{"compound": "GdVO3", "space_group": "Pm-3m, no. 221", "system": "in the PrVO3 lattice", "method": "PBEsol+DMFT", "long-time d-shell moment in the paramagnet (maximum over sites) [μ_B]": 1.458, "maximum short-time (τ = 0) d-shell moment [μ_B]": 1.998, "quasi-particle mass in units of the bare band mass": 3.695}
{"compound": "CaCdCu4O6", "space_group": "P21/m, no. 11", "method": "DFT-PBEsol", "remark": "doubtful: the k-mesh, or the interpolation on it, may be too coarse", "Hill shear modulus [GPa]": 31.51, "aggregate Young's modulus Y (VRH) [GPa]": 83.40}
{"compound": "SrSnZr2O6", "space_group": "R3, no. 146", "system": "external pressure of 16 GPa", "method": "LAK", "hole effective mass mh* harmonically averaged over directions [m_e]": 2.227}
{"compound": "Ta4V2FeCo", "space_group": "P4/mmm, no. 123", "method": "DFT-r2SCAN", "remark": "doubtful: it includes the strain energy of another functional's geometry", "E_form [eV per atom]": -0.06}
{"compound": "Nb8Ni3Pd", "space_group": "C2/m, no. 12", "method": "DFT-PBEsol", "θD from the mean sound velocity [K]": 366.3}
{"compound": "Ti2Rh2MgZn", "space_group": "C2/m, no. 12", "method": "MACE-MPA-0 (machine-learned potential)", "volume [Å³ per atom]": 15.6}
{"compound": "Ga7PAs6", "space_group": "R3m", "method": "GFN1-xTB (tight binding)", "volume [Å³ per atom]": 23.8}
{"compound": "CsTl2NbSe4", "space_group": "I-42m", "method": "DFT-PBEsol", "hole effective mass mh* harmonically averaged over directions [m_e]": 0.530}
{"compound": "MnTe2", "space_group": "Cmce, no. 64", "method": "r2SCAN+rVV10", "a-axis lattice constant [angstrom]": 3.930, "b lattice parameter [angstrom]": 6.712, "c-axis length [angstrom]": 12.28, "mass density [g/cm3]": 6.360, "mean nearest-neighbor separation [angstrom]": 2.706, "experimental value": "MnTe2 (Pa-3): density 6.15 g/cm³ (from lattice constant)"}
{"compound": "Ta2AlC MAX phase", "method": "DFT-PBEsol", "a-axis lattice constant [angstrom]": 3.070, "c-axis length [angstrom]": 13.86, "mass density [g/cm3]": 11.77, "mean nearest-neighbor separation [angstrom]": 2.335, "experimental value": "a = 3.08 Å (powder, X-ray diffraction), density 11.82 g/cm³"}
{"compound": "Mg4CdHgZn2Se8", "space_group": "Pm, no. 6", "method": "PET-MAD-S 1.6 (machine-learned potential)", "E_form [eV per atom]": -1.06}
{"compound": "Lu2GeSe", "space_group": "R-3m, no. 166", "system": "in the Lu2SiSe lattice", "method": "DFT-HSE06", "density of states N(E) averaged over approximately EF ± 0.2 eV [states/eV per atom]": 0.117, "Hill shear modulus [GPa]": 51.20, "aggregate Young's modulus Y (VRH) [GPa]": 124.7, "elastic modulus C11 [GPa]": 137.0, "elastic modulus C12 [GPa]": 39.46, "elastic modulus C13 [GPa]": 44.61}
{"compound": "Ba6MgCu", "space_group": "I4/mmm", "method": "r2SCAN+SOC", "density of states N(E) averaged over approximately EF ± 0.2 eV [states/eV per atom]": 1.187}
{"compound": "Cr2W5", "space_group": "C2/m", "method": "DFT-r2SCAN", "shortest bond length from W to its first coordination sphere [angstrom]": 2.635, "longest center-to-vertex distance in the W coordination polyhedron [angstrom]": 3.143}
{"compound": "ZrNiGa", "space_group": "P63/mmc, no. 194", "method": "DFT-r2SCAN", "E_form [eV per atom]": -0.60}
{"compound": "C10H10O4Se2", "space_group": "P-1, no. 2", "system": "in the C10H10O4S2 lattice", "method": "HSE06+D3", "calculated minimum vertical band gap [eV]": 3.936, "hole effective mass mh* harmonically averaged over directions [m_e]": 1.282}
{"compound": "Zn2InBi2", "space_group": "I4/mmm", "method": "r2SCAN+SOC", "density of states N(E) averaged over approximately EF ± 0.2 eV [states/eV per atom]": 0.346}
{"compound": "Mn2Fe5Zn", "space_group": "I4/mmm, no. 139", "method": "DFT-PBEsol", "remark": "doubtful", "E_form [eV per atom]": 0.02}
{"compound": "Pt3Ni5Ge3Si5", "space_group": "Cm", "system": "at 6 GPa", "method": "DFT (LDA)", "calculated Eg [eV]": 0.00}
{"compound": "Cd2ScPd3", "space_group": "P4/mmm", "method": "DFT-r2SCAN", "wavenumber of the lowest-lying optical phonon at the Brillouin zone centre (negative if imaginary) [cm-1]": 82.88}
{"compound": "Ti2NbWC3", "space_group": "Cm, no. 8", "system": "(001) in-plane biaxial strain of +2.4%", "method": "DFT (LDA)", "remark": "doubtful: the average over energy may be far from the value at the Fermi level itself, and can even change the other way", "density of states N(E) averaged over approximately EF ± 0.2 eV [states/eV per atom]": 0.414}
{"compound": "InSiO3", "space_group": "P-31m, no. 162", "system": "uniaxially strained by -3% along [1-100], zero transverse strain", "method": "DFT-HSE06", "calculated Eg [eV]": 3.61}
{"compound": "In5AlN3P3", "space_group": "P3m1", "method": "PET-OMAD-S (machine-learned potential)", "remark": "without LO-TO splitting", "maximum zone-center phonon frequency (no LO-TO splitting) [cm-1]": 671}
{"compound": "Ta6CuAu", "space_group": "P4/mmm", "method": "PET-OMAD-S (machine-learned potential)", "wavenumber of the lowest-lying optical phonon at the Brillouin zone centre (negative if imaginary) [cm-1]": 27.56}